Formula; Space group; System; Theory; Calculated direct gap Eg,dir [eV]; measured
Ca₃SiO; Imma; (001)-plane biaxial strain: +2%; r2SCAN; 0.277; unstrained Ca3SiO (Imma): band gap = 0.87 eV (powder, diffuse reflectance)